We ran r²SCAN on rhombohedral NiMnSe2 (R3m) and found that its E_f is -0.55 eV/atom.

When Tc5N3 (P-6m2) is calculated with r²SCAN, the magnetization M is 0.00 μB per atom.

When hexagonal MnCuP (P-62m) is calculated with GGA-PBE, the magnetization M is 0.00 μB per atom.

We ran r²SCAN on tetragonal GdYb2SnN (P4/mmm) and found that its G-modulus is 61.4 GPa and its Young's modulus is 147 GPa.

We ran r²SCAN on RbGdRu4P4 (P4/mmm) and found that its mean atomic volume is 18.8 A^3/atom.

We ran r²SCAN on triclinic Cs3MnO3 (P-1) and found that its density is 5.05 g/cc, its formation energy with respect to competing phases is -46 meV/atom and its atomization energy per atom is 3.62 eV/atom.

When hexagonal Cs2PtH2 (P63/mmc) is calculated with HSEsol, the computed energy gap is 2.96 eV.

Measurements on ScAg (Pm-3m) find a volume of 19.86 Å³/atom (diffraction). We ran r²SCAN on B2 ScAg and found that its mean atomic volume is 19.9 A^3/atom.